According to DFT-LDA, ZnSc2O4 spinel has a shear modulus of 81 GPa and a Young's modulus of elasticity of 211 GPa.

According to DFT-LDA, HfZr2N (Cmc2_1) has a shear modulus of 73 GPa and a Young's modulus of elasticity of 188 GPa.

At the r²SCAN+rVV10 level, LiGaGe (P6_3mc) shows a shear modulus of 48 GPa and a Young's modulus of elasticity of 116 GPa.

According to r2SCAN meta-GGA, Th4AlGe (I422) has a shear modulus of 34 GPa and a Young's modulus of elasticity of 89 GPa.

At the r2SCAN meta-GGA level, L21 ScPd2Ga shows a shear modulus of 36 GPa and a Young's modulus of elasticity of 101 GPa.

At the r2SCAN meta-GGA level, ScMgB (P-3m1) shows a shear modulus of 57 GPa and a Young's modulus of elasticity of 137 GPa.

At the r2SCAN meta-GGA level, Cu4CdP10 (R3m) shows a shear modulus of 39 GPa and a Young's modulus of elasticity of 91 GPa.

According to r2SCAN meta-GGA, Sr2Pt3Ga5 (Ibam) has a shear modulus of 40 GPa and a Young's modulus of elasticity of 106 GPa.

At the r²SCAN+rVV10 level, Ag24AuP7Te32 (P1) shows a shear modulus of 12 GPa and a Young's modulus of elasticity of 31 GPa.

In experiments on MoAlB (Cmcm), the shear modulus is 151.2 GPa (layered orthorhombic MoAlB, ceramic, 300 K, resonant ultrasound spectroscopy) and the Young's modulus is 372.9 GPa (layered orthorhombic MoAlB, ceramic, 300 K, resonant ultrasound spectroscopy). According to r2SCAN meta-GGA, MoAlB MAB phase has a shear modulus of 154 GPa and a Young's modulus of elasticity of 377 GPa.

At the r²SCAN+U+rVV10 level, BaY2NiO5 (Immm) shows a shear modulus of 79 GPa and a Young's modulus of elasticity of 201 GPa.

At the r2SCAN meta-GGA level, VSi15N32 (R-3) shows a shear modulus of 341 GPa and a Young's modulus of elasticity of 769 GPa.